First-principles data

trigonal Ga2InP2As (space group P3m1), at 6 GPa
functional: r²SCAN
min. optical phonon freq. at Γ (imag. as negative): 44.00 cm⁻¹

trigonal Cd6SSe5 (space group P3m1)
functional: GGA-PBEsol
single-crystal elastic constant C33: 84.32 GPa
single-crystal elastic constant C44: 13.13 GPa
Poisson's ratio (Voigt–Reuss–Hill average): 0.369
longitudinal sound velocity vl (polycrystalline): 3.645 km/s
transverse elastic wave velocity in the polycrystal: 1.662 km/s
Debye temperature from elastic constants: 184.7 K

Ga2O3 (space group P-3m1)
functional: AM05
calculated lowest direct bandgap: 2.429 eV
experimental value: Ga2O3 (β, C2/m): smallest direct gap = 4.9 eV (ARPES)

PbSnPAs (space group R3m)
functional: PBE+D3(BJ)
lattice parameter along the a axis: 4.118 Å
lattice parameter c: 26.44 Å
ρ: 5.541 g/cm^3
mean distance to the closest neighbouring atom: 2.593 Å

Ag3Au (space group Cmmm), on the lattice of Ag3In
functional: r²SCAN
density of states N(E) averaged over approximately EF ± 0.2 eV: 0.269 states/eV per atom

orthorhombic NiCoMn2 (space group Pmmm)
functional: r²SCAN
remark: doubtful: it includes the strain energy of another functional's geometry
E_form: -0.04 eV atom⁻¹

rhombohedral MgLi2Si2O6 (space group R-3), at 3 GPa
functional: PBE+D3
me*: 0.46 m_0

rhombohedral silver indium telluride (AgInTe2) (space group R3m)
functional: AM05
remark: doubtful
Fermi velocity averaged over the Fermi surface: 3.260 10⁵ m/s

trigonal GaB5N4As2 (space group P3m1), at 2 GPa
functional: r²SCAN
remark: doubtful
density of states N(E) averaged over approximately EF ± 0.4 eV: 0.099 states/eV per atom

rhombohedral NiMnFe2 (space group R-3m)
functional: vdW-DF-cx
remark: doubtful
magnetic moment: 0.55 μ_B/atom

VFeSb (space group F-43m)
functional: HSE03
calculated band gap Eg: 1.29 eV

NaSrV2O6 (space group P4/mmm)
functional: PBE+U
E_form: -2.59 eV atom⁻¹

HfMoS2Te2 (space group P3m1), +1.6% biaxial strain in the (0001) plane
functional: rev-vdW-DF2
atomic volume: 23.7 Å^3/atom

orthorhombic InBAsP (space group Pmm2)
functional: TPSS
calculated band gap Eg: 0.00 eV

TiBiSc2O6 (space group R3)
functional: PET-OMat-S (machine-learned potential)
single-crystal elastic constant C44: 48.99 GPa

Ru2IrNi (space group Pmm2), +1% uniaxial strain along [100]
functional: PET-OMat-S (machine-learned potential)
strain-induced change in total energy: 1.423 meV atom⁻¹
σ (uniaxial, tension positive): 3.366 GPa

rhombohedral germanium(II) oxide (GeO) (space group R-3m), at the lattice parameters of NiO
functional: GGA-PBEsol
mean distance to the closest neighbouring atom: 2.060 Å
mean bond length between the Ge site and its 6 nearest neighbours: 2.060 Å

cubic MnKH3 (space group Pm-3m)
functional: PET-OMat-S (machine-learned potential)
isotropic shear modulus μ (Hill approximation): 32.10 GPa
aggregate Young's modulus Y (VRH): 73.10 GPa
single-crystal elastic constant C11: 61.63 GPa
single-crystal elastic constant C12: 19.78 GPa
single-crystal elastic constant C44: 42.76 GPa
Poisson's ratio (Voigt–Reuss–Hill average): 0.139

orthorhombic dicobalt carbide (Co2C) (space group Pnnm)
functional: WC
density of states N(E) averaged over approximately EF ± 0.2 eV: 0.930 states/eV per atom

Al4P2AsSb (space group Pmm2)
functional: PBE+D3
atomic volume: 23.3 Å^3/atom

matlockite-type PbFI
functional: LAK
calculated band gap Eg: 2.35 eV

La2AuCuSe4 (space group Pma2), -2.4% biaxial strain in the (001) plane
functional: MACE-MPA-0 (machine-learned potential)
strain-induced change in total energy: 6.567 meV atom⁻¹
average of the two in-plane principal stresses (tension taken as positive): -1.745 GPa

monoclinic Ni4Pt3Fe5 (space group Pm), biaxially strained by +2.4% in the (001) plane, cell otherwise fixed
functional: EAM (force field)
strain-induced change in total energy: 16.06 meV atom⁻¹
average of the two in-plane principal stresses (tension taken as positive): 8.574 GPa

CuPt-ordered Ga2PAs (space group R3m)
functional: GGA-PBE
isotropic shear modulus μ (Hill approximation): 45.68 GPa
aggregate Young's modulus Y (VRH): 112.0 GPa
single-crystal elastic constant C11: 136.4 GPa
single-crystal elastic constant C12: 38.10 GPa
single-crystal elastic constant C13: 29.93 GPa

SrHg (space group Pm-3m)
functional: r²SCAN
density of states N(E) averaged over approximately EF ± 0.2 eV: 0.644 states/eV per atom
Fermi velocity averaged over the Fermi surface: 6.650 10⁵ m/s

tetragonal AlIrCoTi (space group P4mm)
functional: DFT-LDA
calculated band gap Eg: 0.00 eV

triclinic Mn2V2O3F9 (space group P1)
functional: PBE+U
maximum spin magnetic moment on a single atom: 3.980 Bohr magnetons

hexagonal BTO
functional: rev-vdW-DF2
calculated lowest direct bandgap: 1.914 eV
experimental value: BaTiO3 (P4mm): smallest direct gap = 3.05 eV (298 K, optical absorption)

cubic scandium mononitride, (001) plane strained biaxially by +2.4%
functional: DFT-LDA
density of states N(E) averaged over approximately EF ± 0.2 eV: 0.028 states/eV per atom

monoclinic ZnInSiN3 (space group Cc)
functional: HSE06@PBE
calculated band gap Eg: 2.84 eV

Ru2Hg2O7 (space group Fd-3m)
functional: GGA-PBE
atomic volume: 12.4 Å^3/atom
experimental value: volume = 12.06 Å³/atom (293 K, diffraction)

monoclinic ordered Cd0.25Zn0.75O (space group Cm), (001) plane strained biaxially by +0.75%
functional: HSE06@PBE
calculated band gap Eg: 1.89 eV
experimental value: Cd0.25Zn0.75O (alloy, P63mc): band gap = 2.46 eV (film, near-band-edge luminescence)